DFT results

PBE+D3(BJ)-ATM gives rhombohedral NaNbO₃ [R3c] a calculated smallest direct gap of 2.878 eV. When NaNbO3 (Pbcm) is measured, the smallest direct gap is 4.45 eV (295 K, spectroscopic ellipsometry).

PET-OMat-S (machine-learned potential) predicts that Sn2PbSi [R3m] has a shear modulus (Hill average) of 20.31 GPa, a Young's modulus (Hill average) of 51.55 GPa, an elastic constant C11 of 68.61 GPa, an elastic constant C12 of 24.30 GPa, an elastic constant C13 of 18.68 GPa and an elastic constant C33 of 74.32 GPa.